Calculated properties

rutile GeO2 (P42/mnm), +6.75% shear strain between [100] and [001] by DFT-PBE (remark: without LO-TO splitting) -> top zone-centre optical mode 791 1/cm [experimental value: unstrained GeO2 (rutile, P42/mnm): highest zone-centre phonon = 870 cm⁻¹ (single crystal, nonpolarized backscattering Raman)]